First-principles data

| formula | symmetry | case | expt. | functional | volume per atom [A^3/atom] |
|---|---|---|---|---|---|
| thionyl dichloride | #14 | pressurized to 1 GPa | - | HSE06+D3 | 22.9 |
| Bi2TeO6 | #64 | - | - | DFT (r2SCAN) | 13.4 |
| chromium diboride | #166 | (10-10) biaxial strain, ε = -2.4% | unstrained CrB2 (P6/mmm): volume 7.82 Å³/atom (diffraction) | OFR2 | 7.5 |
| BaAg2SiO3Se | #35 | - | - | DFT-PBEsol | 17.5 |
| Ta7Co6 | R-3m | - | - | DFT-PBEsol | 13.8 |
| Ta3Ni4 | #139 | +1% [100] uniaxial strain | - | MACE-MPA-0 (machine-learned potential) | 14.0 |
| Pb4MgSe3Te2 | #166 | - | - | DFT-PBEsol | 28.7 |
| Nb2Ni2GeSi | #26 | - | - | DFT-PBEsol | 13.6 |